Cr2Au (I4/mmm) by GGA-PBEsol (remark: doubtful) => volume per atom 13.3 Å^3/atom
PrH3O3 (P63/m) by HSEsol => total magnetic moment per atom 0.29 μB per atom
cubic K2SeBr6 (Fm-3m), +0.5% [110] uniaxial strain by PET-OMat-S (machine-learned potential) => volume per atom 34.2 Å^3/atom; vs observed: unstrained K2SeBr6 (Fm-3m): volume 30.91 Å³/atom (diffraction)
monoclinic NiPt7Ge4Si4 (Pm) by SCAN => electronic density of states near the Fermi level (within about 0.4 eV) 0.272 states/eV per atom